Calculations on MgZnGeO4 [Imma, No. 74] with HSE06 hybrid DFT yield a calculated band-gap energy of 4.2 eV.

With revTPSS, we obtain for Lu2Ni2GeSi [P-6m2, No. 187] a calculated band-gap energy of 0.0 eV.

Calculations on AlBN2 [Cm, No. 8] (-0.75% biaxial strain in the (001) plane) with HSE06 hybrid DFT yield a calculated band-gap energy of 4.2 eV.

Calculations on AuCu2Zn [P4/mmm] with DFT (PBEsol) yield a calculated band-gap energy of 0.0 eV.

As measured, CuAlS2 (chalcopyrite, I-42d) has a band gap of 3.5 eV. With optB88-vdW, we obtain for copper aluminium disulphide (CuAlS2) [P42/m, No. 84] a calculated band-gap energy of 2.7 eV.

With DFT-LDA, we obtain for ScHf5 [P-62m] a calculated band-gap energy of 0.0 eV.

Calculations on the potassium niobium selenide K3NbSe4 [I-43m, No. 217] with TPSSh yield a calculated band-gap energy of 2.4 eV.

Experimentally, SiAs (C2/m) has a band gap of 1.45 eV (powder, diffuse reflectance). With HSE06+D3(BJ), we obtain for silicon monoarsenide (SiAs) [R-3m, No. 166] a calculated band-gap energy of 0.7 eV.

Experimentally, unstrained Sb2Se3 (orthorhombic, Pnma) has a band gap of 1.2 eV (0 K, approximate). Calculations on antimonselite (diantimony triselenide) (-2% biaxial strain in the (010) plane) with sX-LDA yield a calculated band-gap energy of 1.1 eV.

With HSE06 hybrid DFT, we obtain for LaN [I-43m] (on the lattice of LaO) a calculated band-gap energy of 1.1 eV.

With r²SCAN+SOC, we obtain for the magnesium cadmium beryllium telluride MgCd2Be2Te5 [I-4m2, No. 119] a calculated band-gap energy of 1.9 eV.

Calculations on In3Al5P6Sb2 [R3m, No. 160] with r²SCAN+rVV10 yield a calculated band-gap energy of 0.0 eV.

With optPBE-vdW, we obtain for the lanthanum gold oxide LaAuO2 [R-3m, No. 166] a calculated band-gap energy of 2.7 eV.

Calculations on AlGa3P3As [Pm] with DFT-LDA yield a calculated band-gap energy of 1.1 eV.

Calculations on Mg2SSe [R-3m] (+1% biaxial strain in the (0001) plane) with GW (G0W0 from PBE) yield a calculated band-gap energy of 3.3 eV.

Experiment gives unstrained BaSi2 (orthorhombic, BaSi2 type, Pnma) a band gap of 1.3 eV (300 K, indirect; one of two listed values). With PBEsol0, we obtain for orthorhombic barium silicide [Pnma, No. 62] (+1.6% biaxial strain in the (010) plane) a calculated band-gap energy of 2.0 eV.

Calculations on MgCd3Te3S [Cm, No. 8] with evGW@r²SCAN yield a calculated band-gap energy of 2.3 eV.

With HSE06 hybrid DFT, we obtain for lutetium orthotantalate (LuTaO4) [P2/c, No. 13] a calculated band-gap energy of 6.1 eV.

Experiment gives LaRhP (I41md) a band gap of 0 eV (a metal, no gap). Calculations on the lanthanum rhodium phosphide LaRhP [I41md, No. 109] with HSE12s yield a calculated band-gap energy of 0.0 eV.

With HISS, we obtain for Al4AsSe3 [I4/mmm, No. 139] (on the lattice of Al4AsS3) a calculated band-gap energy of 0.0 eV.

In experiments on In5P2As3 (alloy, F-43m), the band gap is 0.79 eV (film, 77 K, photoluminescence). With N12-SX, we obtain for In5P2As3 [I-4m2] a calculated band-gap energy of 0.9 eV.

With r2SCAN meta-GGA, we obtain for La4Se3SPo2 [Cm, No. 8] a calculated band-gap energy of 1.8 eV.

With DFT (PBEsol), we obtain for YGe2TaO8 [I-4m2, No. 119] (on the lattice of ScGe2TaO8) a calculated band-gap energy of 3.8 eV.

Calculations on Na2TlPS4 [I-42m, No. 121] with DFT (PBEsol) yield a calculated band-gap energy of 2.6 eV.

Calculations on the silver copper aluminum telluride AgCuAl2Te4 [I-4, No. 82] (+2% biaxial strain in the (100) plane) with HSE06 hybrid DFT yield a calculated band-gap energy of 1.9 eV.

With HSE12, we obtain for MgBiSbF12 [P1, No. 1] (+3% biaxial strain in the (001) plane) a calculated band-gap energy of 5.6 eV.

Calculations on intermetallic RuCu3 [Pmmm, No. 47] with HISS yield a calculated band-gap energy of 0.0 eV.

Calculations on intermetallic HfIrPdIn [F-43m, No. 216] with DFT-LDA yield a calculated band-gap energy of 0.0 eV.

With HSE06 hybrid DFT, we obtain for MgZn4Se4Te [Imm2] a calculated band-gap energy of 2.2 eV.

Calculations on PbVO2H [P4/mmm] (on the lattice of BaVO2H) with HSE06 hybrid DFT (remark: doubtful) yield a calculated band-gap energy of 1.0 eV.

Calculations on intermetallic HfGa2Al3 [P-4m2, No. 115] with HSE06 hybrid DFT yield a calculated band-gap energy of 0.0 eV.

When unstrained RuAsS (arsenopyrite type, P21/c) is measured, the optical gap is 1.2 eV (298 K, approximate, diffuse reflectance). With GLLB-SC, we obtain for RuAsS [P21/c, No. 14] (on the lattice of RuAsSe) a calculated band-gap energy of 1.3 eV.